{"compound": "Hf2Zr2O", "space_group": "No. 123", "system": "He interstitial defect", "method": "r²SCAN", "remark": "in a cell of 20 atoms", "binding energy of an extra helium atom to the host lattice [eV]": -2.80, "excess volume of the cell with one added He atom over the pristine cell [Å3]": 6.2}
{"compound": "Sr2PdSn6", "space_group": "No. 164", "method": "r²SCAN", "bulk modulus [GPa]": 50}
{"compound": "SrAu2Ga", "space_group": "No. 62", "method": "r²SCAN", "ΔE_f [eV per atom]": -0.67}
{"compound": "Li2GeF6", "space_group": "P321", "method": "r²SCAN", "net spin moment [μ_B/atom]": 0.00}
{"compound": "La3AlO6", "space_group": "Cmc21", "method": "HSE", "calculated VBM–CBM gap [eV]": 5.82}
{"compound": "MgHg2Te3", "space_group": "No. 9", "system": "(010) surface", "method": "the study of adsorption in HSE06+D4 (starting from r²SCAN+rVV10's structures)", "energy of adsorption of CO from the D4-corrected HSE06 hybrid functional [eV]": -0.51}
{"compound": "RbAlO2", "space_group": "Pbca", "method": "r²SCAN", "mean atomic volume [Å³ per atom]": 15.4, "experiment": "RbAlO2 (Fd-3m): volume = 15.47 Å³/atom (diffraction)"}
{"compound": "CuCd2GaTe4", "space_group": "No. 82", "system": "elements: metals", "method": "HSE", "minimum swap energy ΔE_swap over pairs of unlike atoms [eV]": 0.22}